Computed values

With DFT-HSE06, we obtain for Al₆AsNP₄ in Pm a theoretical largest eigenvalue gap in the neighborhood of the Fermi level of 0.921 eV and a theoretical highest occupied to lowest unoccupied eigenvalue gap of 0.921 eV.
Calculations on GaIn₃P₄ in Pm with DD-r²SCANH yield a theoretical largest eigenvalue gap in the neighborhood of the Fermi level of 1.577 eV and a theoretical highest occupied to lowest unoccupied eigenvalue gap of 1.577 eV. In experiments on In0.75Ga0.25P (P63mc), the band gap is 1.6 eV (nanostructure, 10 K, photoluminescence assigned to band-to-band emission).
With DFT-HSE06, we obtain for substitutional As on the C site in AlCOY in P6₃mc (1 out of 8) a theoretical largest eigenvalue gap in the neighborhood of the Fermi level of 1.645 eV and a theoretical highest occupied to lowest unoccupied eigenvalue gap of 0.000 eV.
With r²SCAN50, we obtain for substitutional Si on the O site (site 3 of 3) in ε-molybdic oxide (1 out of 24) (remark: doubtful) a theoretical largest eigenvalue gap in the neighborhood of the Fermi level of 0.742 eV, a total magnetic moment per cell of 0.500 μB and a max. atomic spin moment ms of 0.499 μB. In experiments on undoped MoO3 (orthorhombic, Pnma), the band gap is 3.03 eV (powder, UV-vis diffuse reflectance).